At the PBEsol level, lacunar spinel Mo4GaSe8 (+1.6% isotropic strain within the (001) plane) (remark: doubtful: the smearing may have much effect on the result) shows a total magnetic moment per atom of 0.1 Bohr magnetons per atom.

At the PBEsol level, SrScGa8 (C2/m) shows a ρ of 5.863 g/cc, a ⟨dNN⟩ of 2.631 Å, a unit cell dimension a of 11.36 Å, a unit-cell parameter b of 4.556 Å, a c-axis length of 8.069 Å and a β (conventional cell) of 110.6 °.

According to PBE, PbMgSeTe (P3m1) has a static dielectric constant of 10.

According to LDA, Ge2Ga2S5 (P-3m1, #164) has an E_f of -0.6 eV atom⁻¹.

According to rev-vdW-DF2, ordered Sn0.5Ge0.5S0.5Te0.5 (R3m, #160) has an atomic volume of 27 Å³/atom.

At the PBE level, ordered ZnGe0.5Si0.5N2 (Pc, #7) (-0.5% isotropic strain within the (100) plane) shows an atomic volume of 11 Å³/atom.

According to PBEsol, L12 Ni3Pt has an atomic volume of 12 Å³/atom.

According to CHGNet 0.3.0 (machine-learned potential), a nanosheet of TaS2 (+1.6% in-plane biaxial strain) has a lowest q = 0 optical phonon frequency ν_opt (minus sign if imaginary) of 147.4 1/cm.

According to PBE, ScGa3Al2P6 (P3m1, #156) has a calculated Eg (direct) of 1.524 eV.

According to PBE+D3(BJ), TiMoSe2S2 (P-6m2, #187) has a unit cell dimension a of 3.274 Å, a c-axis length of 12.30 Å, a ρ of 5.322 g/cc and a ⟨dNN⟩ of 2.475 Å.

At the r²SCAN level, anatase-type ZrO2 shows an E_f of -3.8 eV atom⁻¹. In the lab, ZrO2 (baddeleyite, P21/c) shows a formation enthalpy of -258.2 kcal/mol, or -3.732 eV/atom.

According to PET-MAD-S 1.6 (machine-learned potential), Ti4C3Si (P6_3/mmc, #194) has a Hill-averaged shear modulus GH of 134.9 GPa, a VRH Young's modulus of 327.4 GPa, a C11 of 353.4 GPa, a C12 of 105.5 GPa, a C13 of 112.8 GPa and a C33 of 345.6 GPa.

At the PBEsol level, ordered In0.5Ga0.5As0.5Sb0.5 (Pm, #6) (-1.5% isotropic strain within the (010) plane) shows a strain energy of 4.279 meV/atom and an average in-plane normal stress (+ tensile, − compressive) of -1.552 GPa.

According to PET-OMat-S (machine-learned potential), Ti3SiGe4 (P-43m, #215) (in the unit cell of Sn3SiGe4) has a Hill-averaged shear modulus GH of 6.65 GPa, a VRH Young's modulus of 18.79 GPa, a C11 of 42.91 GPa, a C12 of 32.49 GPa and a C44 of 7.83 GPa.

According to PET-OMAD-S (machine-learned potential), SbTe (Fm-3m) has an energy relative to the P-3m1 phase of 93.75 meV/atom.

According to PBE, InAlSe3 (P6_3/mmc, #194) (in the unit cell of InAlS3) has a C33 of 219.9 GPa and a C44 of 40.73 GPa.

At the rev-vdW-DF2 level, Hf3Ta3C4Ge2 (P3m1, #156) shows an E_f of 0.0 eV atom⁻¹.

At the PET-OMat-S (machine-learned potential) level, Nb3W2Mo2 (Fmm2, #42) (+2.25% isotropic strain within the (001) plane) shows a strain energy of 15.61 meV/atom and an average in-plane normal stress (+ tensile, − compressive) of 6.201 GPa.

According to PBE+D4, B4N3As (Pmm2, #25) (+0.5% isotropic strain within the (100) plane) has an electronic density of states near the Fermi level (within about 0.2 eV) of 0.050 states/eV per atom.

At the MACE-MPA-0 (machine-learned potential) level, rhombohedral GaLaO3 (R-3c) shows an E_f of -2.8 eV atom⁻¹.

According to AM05, δ′-NbN (P63/mmc) (started as P63/mmc) has a N(EF) of 0.202 states/eV per atom and a mean Fermi speed of 4.661 10⁵ m/s.

At the PBE level, TiSi2O6 (C222, #21) (uniaxial [100] strain of -1%) shows a calculated Eg (direct) of 4.257 eV.

At the r²SCAN level, hcp Ta shows an electronic density of states near the Fermi level (within about 0.2 eV) of 1.228 states/eV per atom.

At the r²SCAN level, 8H-ZnS (P6_3mc, #186) (uniaxial [0001] strain of +3%) shows a static dielectric constant of 9. In experiments on unstrained ZnS (F-43m), the static permittivity is 8.9 (300 K, oscillator fit to infrared reflectivity).

According to mBJ, ScAlO3 (C2/m, #12) has a calculated band gap of 5.2 eV.

According to PBE, Ga2TeS (R-3m) has a N(EF) of 0.423 states/eV per atom and a mean Fermi speed of 9.544 10⁵ m/s.

According to r²SCAN, YLuAl4C4 (P4/m, #83) has a ρ of 4.643 g/cc, a ⟨dNN⟩ of 2.075 Å, a unit cell dimension a of 6.454 Å, a c-axis length of 3.604 Å and a mean bond length between the Al site and its 3 nearest neighbours of 1.907 Å.

At the HSE06@PBE level, MoSSe (P6_3mc, #186) (+0.75% isotropic strain within the (0001) plane) shows a calculated Eg (direct) of 1.998 eV.

According to r²SCAN, Ge2CO6 (C222, #21) (5 GPa) (remark: doubtful) has a directional harmonic mean hole mass ⟨1/mh*⟩⁻¹ of 2.763 m_e.

At the PBE level, Sr3FeMoO7 (I4mm, #107) (remark: doubtful) shows an electronic density of states near the Fermi level (within about 0.4 eV) of 0.334 states/eV per atom, a spin polarization near EF of -37.08 % and a maximum atom-resolved spin moment of 3.326 μB.

According to PBE, a nanosheet of ordered Hf0.5Ti0.5S2 (+1% in-plane biaxial strain) has a ⟨dNN⟩ of 2.477 Å, a thickness between the outermost atoms of 2.873 Å, a min. Hf–1NN distance of 2.545 Å and a maximum distance from Hf to its first-shell neighbors of 2.548 Å.

According to PET-MAD-S 1.6 (machine-learned potential), TiSiC2 (P3m1, #156) has a lowest q = 0 optical phonon frequency ν_opt (minus sign if imaginary) of 122.4 1/cm.